Computed values

WC predicts that Cu3Au-type Pt3Cd ((001) biaxial strain, ε = +0.8%) has a theoretical E_gap of 0.0 eV.
r2SCAN+D3(BJ) predicts that MgYAuGa in F-43m has a theoretical E_gap of 0.0 eV.
HSE06+D3(BJ) gives BiSb3P4O4 in P1 a theoretical E_gap of 1.4 eV.
HSEsol predicts that Y6MoO12 in R-3 (ε_[11-20] = -3%, uniaxial) has a theoretical E_gap of 3.6 eV.
HSE06 gives Al3NPSb in P3m1 (lattice parameters set to Ga3NPSb values) a theoretical E_gap of 0.0 eV.
Experimentally, unstrained PdCu (Pm-3m) has a band gap of 0 eV (metallic, no gap). SCAN predicts that β-PdCu (-1.5% biaxial (111) strain at constant perpendicular cell length) has a theoretical E_gap of 0.0 eV.
SCAN predicts that MgCdGa4O8 in F-43m has a theoretical E_gap of 2.9 eV.
MN12-SX gives CsKBe2Br6 in Cm a theoretical E_gap of 4.7 eV.
DD-r2SCANH predicts that Li2Na2ZrS3Se in P1 has a theoretical E_gap of 4.5 eV.
HSE06 predicts that FrCsPb2F6 in Fm-3m (-2.4% biaxial strain in the (111) plane) has a theoretical E_gap of 3.8 eV.
TPSSh predicts that strontium aluminum tantalate (Sr2AlTaO6) in C2/m has a theoretical E_gap of 4.6 eV.
SCAN0 predicts that NaAuF2 in R-3m has a theoretical E_gap of 3.7 eV.
Experimentally, PbSe (Fm-3m) has a band gap of 0.26 eV (NaCl type, at L). r2SCAN+rVV10 gives rocksalt lead selenide a theoretical E_gap of 0.6 eV.
As measured, ZnSiAs2 (chalcopyrite, I-42d) at ambient pressure has a band gap of 1.74 eV (300 K). DD-RSH-CAM predicts that chalcopyrite zinc silicon arsenide (at a pressure of 0.5 GPa) has a theoretical E_gap of 1.8 eV.
HISS predicts that Mg2HfTiO6 in R3 has a theoretical E_gap of 6.2 eV.
As measured, ZrSe2 (P-3m1) has a band gap of 1.18 eV. HSE06+D3(BJ) predicts that 1T-ZrSe2 in P-3m1 has a theoretical E_gap of 1.0 eV.
HSE06 predicts that Mo4Cu in I4/m has a theoretical E_gap of 0.0 eV.
HSE06 gives Gd2B in R-3m a theoretical E_gap of 0.0 eV.
HSE06 predicts that MgSn2 in C2/m has a theoretical E_gap of 0.0 eV.
HSE06 predicts that Cd3Zn3Se2Te4 in Cm has a theoretical E_gap of 1.2 eV.
optPBE-vdW predicts that NbSn2PtSe8 in P2/m has a theoretical E_gap of 0.0 eV.
DD-PBE0 predicts that Mg4Cd2Te5Se in P1 has a theoretical E_gap of 2.8 eV.
r2SCAN gives Cd4MgSe2Te3 in Imm2 a theoretical E_gap of 1.3 eV.
HSE06 gives LaGaOTe2 in Pca21 a theoretical E_gap of 1.3 eV.
HSE06 gives Cs2ZnCl2F3 in Cmmm a theoretical E_gap of 0.0 eV.
HSE06 predicts that θ-MnN in I4/mmm (+2.4% biaxial strain in the (001) plane) has a theoretical E_gap of 0.0 eV.
MS-B86bl gives AuSnSb in F-43m a theoretical E_gap of 0.0 eV.
HSE06 gives Heusler ScPt2In a theoretical E_gap of 0.0 eV.
r2SCAN+SOC gives L21 TiCo2Ge ((110) biaxial strain, ε = -1%) a theoretical E_gap of 0.0 eV.
HSE06 gives Rb2HfBr4I2 in C2/m a theoretical E_gap of 3.8 eV.
Measurements on Mg0.25Zn0.75O (alloy, wurtzite, P63mc) find a band gap of 3.8 eV (film, 300 K, optical absorption). HSE06 predicts that MgZn3O4 in R3m has a theoretical E_gap of 2.8 eV.
DD-r2SCANH gives Zn3Se2Te in Imm2 a theoretical E_gap of 2.4 eV.